First-principles data

Formula; Space group; System; observed; Method; Remark; Volume [Å³ per atom]
hexagonal TiS; P-62m; -; TiS (R-3m): volume 14.86 Å³/atom (diffraction); GFN1-xTB (tight binding); doubtful: it relaxed to a cell whose proportions differ from the given one's by over 8%; 18.6
rhombohedral Ga7As3Sb4; R3m; -; -; DFT (r2SCAN); -; 26.2
tetragonal AlBN2; P-4m2; at 4 GPa; -; DFT-PBEsol; -; 7.9
orthorhombic Cu2PrB2; Fmmm; -; -; PET-OMat-S (machine-learned potential); -; 13.0